First-principles data

## zincblende gallium monoarsenide(110), 16.3 Å thick layer
HSE06@PBE results
calculated energy band gap: 1.26 eV
measured: bulk GaAs (F-43m): band gap = 1.4 eV (300 K)

## In2AsP [P3m1]
DFT-PBE results
calculated energy band gap: 0.00 eV

## ScAlN2 [R3m], (11-20) surface, 6.5 Å film
DFT (LDA) results
calculated energy band gap: 2.04 eV

## tetragonal hafnium(IV) oxide(100), 5.3 Å thick layer
DFT (LDA) results
calculated energy band gap: 2.51 eV
measured: bulk HfO2 (amorphous): band gap = 5.7 eV (electron energy loss spectroscopy)

## alpha-quartz silicon(IV) oxide(0001), 5.5 Å thick layer
DFT-PBEsol results
calculated energy band gap: 3.45 eV
measured: bulk SiO2 (α-quartz, P3121): band gap = 8.9 eV

## B1 cadmium monosulfide(001), 13.6 Å thick layer
DFT-HSE06 results
calculated energy band gap: 0.99 eV
measured: bulk CdS (phase not stated): band gap = 2.5 eV (macroscopic crystal)

## HgZnSe2(11-20) [P3m1], 6.3 Å thick layer
PBE+D3(BJ) results
calculated energy band gap: 1.46 eV

## 1T-hafnium(IV) selenide, 2D sheet, N = 3 layers
DFT-r2SCAN results
calculated energy band gap: 0.72 eV
measured: bulk HfSe2 (P-3m1): band gap = 1.31 eV (20 K, transmittance and thermoreflectance)